With DFT (PBE), we obtain for NaRuO2 in R-3m, #166 (uniaxially strained by -3% along [0001]) a magnetic moment of 0.25 μB/atom.
With RPBE, we obtain for Nb3Fe3Ga2C2 in P-4m2, #115 (lattice parameters set to Cr3Fe3Ga2C2 values) a magnetic moment of 0.34 μB/atom.
With PBE+U, we obtain for CoO in I-4m2, #119 a magnetic moment of 0.00 μB/atom.
With PBE+U, we obtain for Co2InGaO5 in P63/mmc, #194 a magnetic moment of 0.00 μB/atom.
Calculations on TaVS2 in R-3m, #166 with DFT (PBEsol) (remark: doubtful) yield a magnetic moment of 0.10 μB/atom.
Calculations on spinel MnTi2O4 with BLYP yield a magnetic moment of 0.51 μB/atom.
With DFT-LDA, we obtain for B2 TiCo (uniaxial strain ∥ [111]: -2.25%, transverse dimensions constant) a magnetic moment of 0.00 μB/atom.
With DFT (PBE), we obtain for PdNi3 in R-3m, #166 (FM spin arrangement) a magnetic moment of 0.55 μB/atom. When Ni0.75Pd0.25 (alloy, Fm-3m) is measured, the saturation moment per atom is 0.59 μB.
With DFT (PBE), we obtain for NiWO4 in P2/c (-3% biaxial strain in the (100) plane, other dimensions held) a magnetic moment of 0.33 μB/atom.
With DFT (PBE), we obtain for Fe6SnAs in P-6m2 (-3% biaxial strain in the (0001) plane, other dimensions held) a magnetic moment of 1.70 μB/atom.
Calculations on GdLaPt4 in F-43m with r2SCAN meta-GGA yield a magnetic moment of 1.18 μB/atom.
With PBE+U, we obtain for Ba2CoB2O6 in C2/m, #12 a magnetic moment of 0.00 μB/atom.
With DFT (PBE), we obtain for Mn2FeZnC in P4/mmm (+1.6% uniaxial strain along [001]) a magnetic moment of 1.21 μB/atom.
With DFT (PBEsol), we obtain for CrSb2 in Pnn2, #34 (uniaxially strained by -3.6% along [010]) a magnetic moment of 0.00 μB/atom. In experiments on unstrained CrSb2 (I4/mcm), the saturation moment per atom is 0.4 μB (saturation moment).
Calculations on L12 Fe3Al in Pm-3m, #221 with r2SCAN meta-GGA yield a magnetic moment of 1.79 μB/atom. As measured, Fe3Al (Fm-3m) has a saturation moment per atom of 1.3 μB.
Calculations on Na3CoB3O7 in P-1, #2 with PBE+U yield a magnetic moment of 0.21 μB/atom.
Calculations on Sc2MoN2O2 in P-6m2 (on the lattice of Y2MoN2O2) with DFT (PBEsol) yield a magnetic moment of 0.10 μB/atom.
Calculations on CoAl in Cm, #8 (under biaxial strain of +2% in the (010) plane, other dimensions fixed) with DFT (PBEsol) yield a magnetic moment of 0.19 μB/atom.
Calculations on MnHg2S3 in I-4m2, #119 with DFT (PBE) yield a magnetic moment of 0.00 μB/atom.
With DFT (PBEsol), we obtain for EuIn2Si2 in P4mm, #99 (uniaxially strained by +1.2% along [001]) a magnetic moment of 1.38 μB/atom.
Calculations on Fe3Sn in P63/mmc (spins ferromagnetic) with RPBE yield a magnetic moment of 1.72 μB/atom. In experiments on Fe3Sn (P63/mmc), the saturation moment per atom is 1.7 μB (single crystal, 2 K, SQUID magnetometry).
Calculations on Fe5Pt3 in Im-3m, #229 with AM05 yield a magnetic moment of 1.98 μB/atom.
With r2SCAN meta-GGA, we obtain for Cd2TiMnO6 in P4/mmm a magnetic moment of 0.31 μB/atom.
With PBE+U, we obtain for SrZrV2O8 in C2/m, #12 a magnetic moment of 0.00 μB/atom.